First-principles data

When the P_{Sb} defect in In3AlAs3Sb [Pmm2] (1 of 4 replaced) is calculated with DFT-HSE06, the computed largest energy gap near the Fermi level is 0.774 eV and the computed highest occupied to lowest unoccupied eigenvalue gap is 0.774 eV.
We ran r2SCAN+rVV10 on the Mn_{Zn} defect in chalcopyrite zinc silicon arsenide [I-42d] (1 of 10 replaced) and found that its computed largest energy gap near the Fermi level is 1.173 eV and its computed highest occupied to lowest unoccupied eigenvalue gap is 1.173 eV. Experiment gives undoped ZnSiAs2 (I-42d) a band gap of 1.7 eV.
We ran TASK on the Ga_{Pb} defect (site 1 of 2) in MgPb4Se5 [C2/m] (1 of 12 replaced) and found that its computed largest energy gap near the Fermi level is 0.451 eV and its computed highest occupied to lowest unoccupied eigenvalue gap is 0.207 eV.
When MnCl4 [P2/c] is calculated with DFT-HSE06, the computed largest energy gap near the Fermi level is 1.746 eV, the computed highest occupied to lowest unoccupied eigenvalue gap is 1.746 eV and the maximum atom-resolved spin moment is 3.100 μB.
When Pb substituting for Si (site 4 of 5) in SnSi7Ge8 [Pmm2] (1 in 14) is calculated with B3LYP, the computed largest energy gap near the Fermi level is 1.255 eV and the computed highest occupied to lowest unoccupied eigenvalue gap is 1.255 eV.
We ran DFT-PBEsol on Mg2Zn6S7Se [Cm] and found that its computed largest energy gap near the Fermi level is 1.958 eV and its computed highest occupied to lowest unoccupied eigenvalue gap is 1.958 eV.
When the Vac_{Zn}^{0} defect in spinel zinc cobaltite (28-atom supercell) is calculated with DFT-PBEsol, the computed largest energy gap near the Fermi level is 0.447 eV and the computed highest occupied to lowest unoccupied eigenvalue gap is 0.000 eV. Measurements on ZnCo2O4 (Fd-3m) find a band gap of 1.3 eV (film, x-ray photoemission and absorption with optical spectroscopy).
We ran HSE06@PBE on Ga2Al4P3As3 [Pm] and found that its computed largest energy gap near the Fermi level is 1.960 eV and its computed highest occupied to lowest unoccupied eigenvalue gap is 1.960 eV.
When Cd6S5Se [C222] is calculated with M06-SX, the computed largest energy gap near the Fermi level is 2.034 eV and the computed highest occupied to lowest unoccupied eigenvalue gap is 2.034 eV.
We ran DFT (LDA) on lithium monophosphide [P21/c] and found that its computed largest energy gap near the Fermi level is 0.752 eV and its computed highest occupied to lowest unoccupied eigenvalue gap is 0.752 eV.
When InGa3P3As [Cm] is calculated with DFT-HSE06, the computed largest energy gap near the Fermi level is 1.889 eV and the computed highest occupied to lowest unoccupied eigenvalue gap is 1.889 eV.
We ran DFT-HSE06 on the Va_{O}^{0} defect (site 3 of 3) in SrVP2O8 [C2/m] (48-atom supercell) (remark: doubtful) and found that its computed largest energy gap near the Fermi level is 2.528 eV.
We ran DFT-HSE06 on a neutral Al-on-Ga antisite in ScGaAl2N4 [Cmmm] (32-atom cell) and found that its computed largest energy gap near the Fermi level is 3.364 eV and its computed highest occupied to lowest unoccupied eigenvalue gap is 3.364 eV.
When Se substituting for Br (site 3 of 3) in Sc2H2ClBr3 [P3m1] (1 in 12) is calculated with optB88-vdW (remark: doubtful: the moment doesn't fit the electron count, so bands are partly filled on this k-mesh), the computed largest energy gap near the Fermi level is 2.423 eV and the computed highest occupied to lowest unoccupied eigenvalue gap is 0.000 eV.
When Ga2AlB2As5 [R3m] is calculated with r2SCAN+D3(BJ), the computed largest energy gap near the Fermi level is 0.428 eV and the computed highest occupied to lowest unoccupied eigenvalue gap is 0.428 eV.
When Al7P3As4 [P1] is calculated with TASK, the computed largest energy gap near the Fermi level is 2.352 eV and the computed highest occupied to lowest unoccupied eigenvalue gap is 2.352 eV.